crystal  symmetry  case  method  remark  total magnetic moment per atom [μB/atom]  measured
FePtPdNi  Pmmm  -  DFT (LDA)  -  1.14  -
rhombohedral GdYBi$_2$  R-3m, No. 166  in the GdYSb$_2$ lattice  DFT-PBEsol  -  1.74  -
monoclinic RuBi$_2$FeO$_6$  C2/m, No. 12  -  LDA+U  -  0.50  -
bcc Fe  Im-3m, No. 229  biaxially strained by +4.5% in the (111) plane, cell otherwise fixed  DFT-PBEsol  -  2.27  unstrained Fe (Im-3m): saturation moment per atom = 2.22 μB (magnetization)
orthorhombic Co  Cmcm, No. 63  -  DFT-PBEsol  -  1.65  Co (P63/mmc): saturation moment per atom = 1.7 μB (0 K)
NaNi3O2F6  P21/c  -  PBE+U  -  0.58  -
orthorhombic RbNiSnO$_4$  Pnma, No. 62  -  PBE+U  -  0.00  -
rhombohedral CaFe$_2$TiO$_6$  R3, No. 146  -  PBE+U  -  0.00  -
tetragonal Ti$_2$MnFe  P4/mmm, No. 123  +2.25% isotropic strain within the (001) plane  DFT-r2SCAN  doubtful  0.28  -
trigonal Hf$_3$V$_2$  P3m1, No. 156  in the Hf$_3$Ta$_2$ lattice  DFT-PBEsol  -  0.38  -
orthorhombic SrYCoO$_4$  Cmcm, No. 63  78% unlike-species pairs, Amm2 ordering  DFT (LDA)  -  0.13  -
tetragonal TiCo$_2$Al  P4/mmm, No. 123  -  DFT-r2SCAN  -  0.25  TiCo2Al (Heusler): saturation moment per atom = 0.185 μB
tetragonal SrMnSbF  P4/nmm, No. 129  +1.5% isotropic strain within the (001) plane  DFT-PBE  -  0.00  -
hexagonal Zr$_2$Fe$_3$Ge  P6$_3$/mmc, No. 194  -  LAK  -  0.79  -
WVSe4  -  sheet, on the lattice of WMoSe4  vdW-DF-C09  -  0.12  -
YFe2SiC  Cmcm  -  DFT-PBE  -  0.00  -
tetragonal RbFe$_2$Bi$_2$  I4/mmm, No. 139  spins antiparallel between neighbouring (110) planes  DFT-r2SCAN  -  0.00  -
hexagonal FeSe  P6$_3$mc, No. 186  -  rev-vdW-DF2  -  0.61  -
orthorhombic ScCrH$_2$  Pmmm, No. 47  +2% [001] uniaxial strain  DFT-r2SCAN  -  0.59  -
monoclinic Ti$_{18}$Fe$_5$Sn$_4$  Pm, No. 6  -  DFT-PBE  -  0.00  -
trigonal MnZn$_5$Te$_6$  P3m1, No. 156  -  DFT-PBE  -  0.42  -
cubic CuZr  Pm-3m, No. 221  -0.8% [110] uniaxial strain  DFT-r2SCAN  doubtful  0.00  -
tetragonal Cr$_2$CN  P4/mmm, No. 123  -  DFT-r2SCAN  not the ground state  1.18  -
Ba2NiMoSe6  Fm-3m  -  WC  doubtful  0.14  -
trigonal VSnS$_4$  P-3m1, No. 164  -  r2SCAN+rVV10  -  0.17  -
rhombohedral Ti$_4$CrFe$_2$Ir  R3m, No. 160  -  DFT-PBE  -  0.05  -
rhombohedral Fe$_2$OSe  R-3m, No. 166  -  DFT-PBE  -  1.58  -
rutile-type CoF$_2$  -  biaxially strained by +1.6% in the (001) plane, cell otherwise fixed  DFT (LDA)  -  1.00  -
tetragonal Y$_2$Co$_2$AlAs  P4mm, No. 99  -  DFT-PBEsol  -  0.08  -
MnPdF4  Cmmm  spins ferromagnetic  DFT-PBEsol  -  0.50  -
tetragonal TlMnTaO$_4$  P4$_3$22, No. 95  -  DFT-r2SCAN  -  0.00  -
orthorhombic CsRbMn$_2$O$_3$  Pnma, No. 62  -  PBE+U  -  0.00  -